{"formula": "ordered Cd0.6Zn0.4Se", "sg": "R3m, #160", "case": "+1.5% biaxial strain in the (11-20) plane", "xc": "DFT-PBEsol", "me* [mₑ]": 0.06}
{"formula": "Al2TaNbN4O2", "sg": "P1", "case": "+1% biaxial strain in the (001) plane", "xc": "DFT-PBE", "me* [mₑ]": 2.72}
{"formula": "ordered Hf0.5Zr0.5SSe", "sg": "Cm, #8", "xc": "DFT-PBE", "remark": "doubtful", "me* [mₑ]": 0.48}
{"formula": "gallium mononitride (GaN)", "sg": "P6_3/mmc, #194", "experiment": "GaN (wurtzite, P63mc): electron mass 0.2 m_e", "xc": "DFT (LDA)", "me* [mₑ]": 0.18}
{"formula": "CaMgTi2O6", "sg": "I-42m, #121", "xc": "MS2", "remark": "doubtful", "me* [mₑ]": 1.19}
{"formula": "ordered Ga0.25Al0.75N", "sg": "Pm, #6", "case": "-3% uniaxial strain along [100], other dimensions held", "xc": "PBE+D3(BJ)", "me* [mₑ]": 0.29}
{"formula": "Hf3Ge3Si6N16", "sg": "P1, #1", "xc": "DFT-PBEsol", "me* [mₑ]": 0.48}
{"formula": "MgCdTi2O6", "sg": "R3", "xc": "DFT-PBE", "me* [mₑ]": 2.75}
{"formula": "ordered Mg0.5Zn0.5O", "sg": "C2/m, #12", "case": "+1.5% biaxial strain in the (001) plane", "xc": "DFT (r2SCAN)", "me* [mₑ]": 0.28}
{"formula": "Al4TeSe2S", "sg": "P3m1", "xc": "DFT (LDA)", "me* [mₑ]": 0.45}
{"formula": "AgBiO2", "sg": "C2/m, #12", "xc": "DFT-PBEsol", "me* [mₑ]": 0.36}
{"formula": "ordered Ba0.5Ca0.5HfO3", "sg": "I4mm, #107", "xc": "mBJ", "me* [mₑ]": 0.74}
{"formula": "ScAlO3", "sg": "R-3c", "xc": "AM05", "remark": "doubtful: the differences between the cells may be largely numerical noise or rounding", "me* [mₑ]": 2.07}
{"formula": "CaCdAsI", "sg": "Pmm2, #25", "case": "at 1 GPa", "xc": "DFT-PBE", "me* [mₑ]": 0.22}
{"formula": "ZrSi4C5", "sg": "Imm2, #44", "xc": "GFN1-xTB (tight binding)", "me* [mₑ]": 1.20}
{"formula": "demicheleite-(Cl) (bismuth thiochloride)", "sg": "Pnma, #62", "case": "+0.5% biaxial strain in the (001) plane", "xc": "PBE+D3(BJ)", "me* [mₑ]": 0.83}
{"formula": "half-Heusler titanium cobalt antimonide", "case": "at 6 GPa", "xc": "DFT (r2SCAN)", "me* [mₑ]": 1.96}
{"formula": "Sc4Ga3N7", "sg": "Cm", "case": "on the lattice of Sc4In3N7", "xc": "DFT-PBEsol", "remark": "doubtful", "me* [mₑ]": 0.78}
{"formula": "rock-salt copper monobromide", "experiment": "CuBr (zincblende, F-43m): electron mass 0.2 m_e", "xc": "GFN1-xTB (tight binding)", "me* [mₑ]": 0.23}
{"formula": "ordered Hf0.5Zr0.25Ti0.25O2", "sg": "C222, #21", "case": "+0.5% biaxial strain in the (001) plane", "xc": "DFT-PBE", "me* [mₑ]": 0.90}
{"formula": "ZrGeSiO6", "sg": "P2, #3", "xc": "DFT (r2SCAN)", "me* [mₑ]": 0.69}
{"formula": "LiSbS2", "sg": "P-3m1, #164", "xc": "rSCAN", "me* [mₑ]": 0.31}
{"formula": "Sr2PbMnO6", "sg": "P-3m1", "xc": "DFT-PBEsol", "remark": "not the ground state", "me* [mₑ]": 0.52}
{"formula": "Li2MnCl4", "sg": "Fmmm, #69", "case": "+3% biaxial strain in the (001) plane", "xc": "DFT-PBE", "remark": "doubtful", "me* [mₑ]": 8.75}
{"formula": "monoclinic dilithium carbonate", "xc": "GLLB-SC", "me* [mₑ]": 2.89}
{"formula": "Pb3ZrTi2O9", "sg": "Pm", "case": "-0.5% uniaxial strain along [010]", "xc": "DFT (r2SCAN)", "remark": "doubtful", "me* [mₑ]": 1.13}
{"formula": "Ga3AlO6", "sg": "Cm", "case": "+1.5% uniaxial strain along [001]", "xc": "DFT-PBE", "me* [mₑ]": 0.26}
{"formula": "LaBiAl2O6", "sg": "I-42m", "case": "-1% uniaxial strain along [001]", "xc": "DFT (r2SCAN)", "me* [mₑ]": 0.31}
{"formula": "BSbO4", "sg": "P3_121, #152", "xc": "DFT-PBE", "me* [mₑ]": 0.49}
{"formula": "Sn3S4Se2", "sg": "Cm, #8", "xc": "DFT (LDA)", "me* [mₑ]": 0.31}
{"formula": "Na5Sr2As3", "sg": "I4/mmm", "xc": "rSCAN", "me* [mₑ]": 0.14}
{"formula": "Sc2Ge2Se5", "sg": "P-3m1", "xc": "rev-vdW-DF2", "me* [mₑ]": 0.24}